First-principles data

## PbCdSSe (R3m), at 1 GPa
LDA (VWN) results
calculated energy band gap: 0.4 eV

## gallium aluminum arsenide (Ga3AlAs4) (Pmm2, #25), +2% biaxial (100) strain at constant perpendicular cell length
MS2 results
calculated energy band gap: 0.9 eV
experiment: Ga0.75Al0.25As (alloy, F-43m): band gap 1.81 eV (film, 300 K, direct, reflectivity)

## palladium arsenide (PdAs2) (I4/mmm, #139), +1.2% equibiaxial strain in (001)
vdW-DF-cx results
calculated energy band gap: 0.0 eV

## NaSr2LaTi4O12 (P-42m, #111), +0.8% equibiaxial strain in (001)
HSE03 results
calculated energy band gap: 3.0 eV

## Zn2STe (P-4m2, #115), -3% equibiaxial strain in (001)
HSE06@PBE results
calculated energy band gap: 1.6 eV
experiment: unstrained ZnS0.5Te0.5 (alloy): band gap 2.36 eV

## Zn2SeTe (R3m, #160)
r2SCAN results
calculated energy band gap: 1.0 eV
experiment: ZnSe0.5Te0.5 (alloy, F-43m): band gap 2.12 eV

## 2H-WSe2 (P63/mmc), -3% biaxial strain in the (0001) plane
revPBE results
calculated energy band gap: 0.9 eV
experiment: unstrained WSe2 (2H, P63/mmc): band gap 1.2 eV

## titanium iridium silicide (TiIrSi2) (P4/mmm, #123)
BLYP results
calculated energy band gap: 0.0 eV